DFT results

Ca6SSe3Te2 (C2/m) / r2SCAN+rVV10 / calculated band-gap energy: 2.02 eV
mercury oxide (HgO) (R3m) / GGA-PBEsol (remark: without LO-TO splitting) / highest Γ-point phonon frequency: 308 cm^-1
gallium orthotantalate (GaTaO4) (Cmmm), +3% strain along [010], no Poisson relaxation / r²SCAN / energy relative to the unstrained structure: 7.886 meV/atom / σ (uniaxial, tension positive): 7.436 GPa
PS2Y3 (P-3m1) / vdW-DF3-opt2 / DOS within ~0.2 eV of EF: 0.371 states/eV per atom
BaCuGaGe2 (I-4m2) / optPBE-vdW / DOS within ~0.2 eV of EF: 0.307 states/eV per atom
Heusler Fe2MnSi, -0.75% [001] uniaxial strain / r²SCAN / total magnetic moment per atom: 0.75 μ_B/atom [experiment: unstrained Fe2MnSi (L21, Fm-3m): saturation moment per atom 0.44 μB (spontaneous magnetisation at 4.2 or 5 K)]
In2AlGaP2Sb2 (Pm) / GGA-PBEsol / B0: 58 GPa
cubic aluminium nitride (F-43m) / PBEsol on HSE06 bands + SOC / spherically averaged electron mobility μn (300 K): 629.6 cm²/Vs / Tr(μh)/3 at room temperature: 27.20 cm²/Vs [experiment: AlN (P63mc): electron mobility 426 cm²/(V s); AlN (wurtzite, P63mc): hole mobility 14 cm²/(V s) (highest value)]
AlN2V4Zn (P-6m2) / PET-OMat-S (machine-learned potential) / elastic modulus C44: 104.8 GPa / νH: 0.238 / speed of sound (longitudinal, polycrystalline): 7.063 km s⁻¹ / shear sound speed (polycrystalline): 4.143 km s⁻¹ / ΘD (elastic): 600.1 K
Ba2TlAlO5 (Imma) / LDA (remark: doubtful: it includes the strain energy of another functional's geometry) / ΔEf: -2.63 eV per atom
AuInSe4 (C2/m) / LDA (remark: doubtful: it includes the strain energy of another functional's geometry) / ΔEf: -0.18 eV per atom
ordered TiIn0.5Ga0.5 (P4/mmm) / r²SCAN / DOS within ~0.2 eV of EF: 0.676 states/eV per atom / mean Fermi speed: 3.557 10⁵ m/s
GaMgY (P63mc), pressurized to 4 GPa / HSE / average volume per atom: 21.4 A^3/atom [experiment: GaMgY (P-62m) at ambient pressure: volume 22.47 Å³/atom (293 K, diffraction)]
AuInNi (Imma), +3% strain along [010], no Poisson relaxation / BLYP / DOS within ~0.2 eV of EF: 0.357 states/eV per atom / energy relative to the unstrained structure: 4.886 meV/atom / σ (uniaxial, tension positive): 2.571 GPa
LiMg2Ni (P4/mmm), lattice fixed to that of Mg2PdNi / PBEsol+DMFT / highest long-lived on-site d-electron moment in the paramagnetic (PM) phase: 0.051 μB / maximum short-time (τ = 0) d-shell moment: 0.838 μB / quasiparticle mass renormalization: 1.118
MoNbW2 (P4/mmm) / PET-MAD-S 1.6 (machine-learned potential) / Γ-point frequency of the computational cell's topmost phonon branch: 232.5 cm^-1 / E_mix (ref. NbW3 and NbMo3, both P4/mmm): 34.24 meV/atom